Computed values

Within PBEsol, GeO6SnZn2 in #146 (-0.75% biaxial strain in the (10-10) plane) is found to have a volume of 10.3 Å³/atom. Cd2O6SiSn in #146 (-2.4% biaxial strain in the (10-10) plane) was studied in PET-OMat-S (machine-learned potential), where its volume equals 11.8 Å³/atom. Within PBEsol, Ti2N2O in Cmc21 (+0.5% uniaxial strain along [100]) is found to have a volume of 16.2 Å³/atom. Within PBEsol, Au8Ca3 in #229 is found to have a volume of 21.6 Å³/atom. Within PBE+D3(BJ), ordered Bi2S1.5Te1.5 in #160 (+2% uniaxial strain along [1-100]) is found to have a volume of 29.4 Å³/atom. AsPSe3Y4 in #187 was studied in PBEsol, where its volume equals 26.5 Å³/atom. Within WC, α-Ti in P63/mmc is found to have a volume of 16.8 Å³/atom. In the lab, Ti (P63/mmc) shows a volume of 17.64 Å³/atom (diffraction). Within PBE, C3Hf4N3Zr2 in #8 (+2.4% biaxial strain in the (010) plane) is found to have a volume of 12.8 Å³/atom. Within AM05, N2TaZr in #123 is found to have a volume of 11.0 Å³/atom. HISe2Y2 in #25 (+1.5% biaxial strain in the (010) plane) was studied in PBEsol, where its volume equals 23.9 Å³/atom. cubic CsPbBr3 in Pm-3m (at 2 GPa) was studied in r2SCAN, where its volume equals 38.6 Å³/atom. In the lab, CsPbBr3 (Pm-3m) at ambient pressure shows a volume of 40.45 Å³/atom (diffraction). Within PBE, ordered SnS0.5Se0.5 in #59 is found to have a volume of 26.3 Å³/atom. AuCo2FeNi4 in #25 was studied in EAM (force field), where its volume equals 11.8 Å³/atom. Ge5Pb in #4 (+1% biaxial strain in the (001) plane) was studied in PBEsol, where its volume equals 22.9 Å³/atom. Within PBEsol, HfNbO8Zr2 in #25 (+3% uniaxial strain along [100]) is found to have a volume of 10.9 Å³/atom. FeMnPd6 in #123 (+0.75% biaxial strain in the (001) plane) was studied in PBEsol, where its volume equals 14.2 Å³/atom. Within LDA, Cu2O in Pn-3m is found to have a volume of 12.2 Å³/atom. When it is measured, the volume is 12.96 Å³/atom (diffraction). Within PET-OMat-S (machine-learned potential), SbTe4 in P4/mcc (-2.25% biaxial strain in the (001) plane) is found to have a volume of 32.9 Å³/atom. Within SevenNet-0 (machine-learned potential), Al3C5Hf3 in #194 (at 6 GPa) is found to have a volume of 11.7 Å³/atom. Pb2HfSnO6 in P4/m was studied in MACE-MPA-0 (machine-learned potential), where its volume equals 14.1 Å³/atom. WMo3Te8 in Imm2 (+1% biaxial strain in the (010) plane) was studied in rev-vdW-DF2, where its volume equals 25.8 Å³/atom. TaNbW2Se8 in P-6m2 was studied in rev-vdW-DF2, where its volume equals 21.4 Å³/atom. SrAg2Si2 in I4/mmm was studied in PBEsol, where its volume equals 19.6 Å³/atom. Experimentally, it has a volume of 20.11 Å³/atom (diffraction). NbSi4Ti3 in #6 was studied in PET-OMAD-S (machine-learned potential), where its volume equals 14.6 Å³/atom. Nb2Ti3N5 in I4/mmm (+2% uniaxial strain along [100]) was studied in PBEsol, where its volume equals 9.9 Å³/atom. Within EAM (force field), AlPtW6 in #200 (+1% biaxial strain in the (001) plane) is found to have a volume of 16.9 Å³/atom. Within PBEsol, IrO6Pb2Sr in #225 (at 6 GPa) is found to have a volume of 14.2 Å³/atom. Within r2SCAN, CuRh in #65 (at 12 GPa) is found to have a volume of 12.4 Å³/atom. KS2Sb in #166 was studied in r2SCAN, where its volume equals 26.0 Å³/atom. Within PBE, Pb3Se4Sn in #123 (+1.6% uniaxial strain along [110]) is found to have a volume of 29.9 Å³/atom. AlNbO8TaY in #3 (-1% uniaxial strain along [010]) was studied in SevenNet-0 (machine-learned potential), where its volume equals 11.9 Å³/atom. PbGe3Se4 in Pm (-1.5% biaxial strain in the (001) plane) was studied in r²SCAN+rVV10, where its volume equals 24.3 Å³/atom.